brookite titanium(IV) oxide was studied in rigid-ion Morse (force field), where its atomic volume equals 10.8 A^3/atom. In experiments on it, the volume is 10.72 Å³/atom (diffraction). Al2Ge4O11 in P-1 (+1% uniaxial strain along [010]) was studied in DFT-r2SCAN, where its calculated smallest direct gap equals 2.979 eV. Ba2PCl in R-3m, No. 166 (ε_[11-20] = +1.6%, uniaxial) was studied in revPBE+D3(BJ), where its calculated energy gap equals 1.26 eV. Within DFT (LDA), AgAl in R-3m is found to have a bulk elastic modulus of 119 GPa.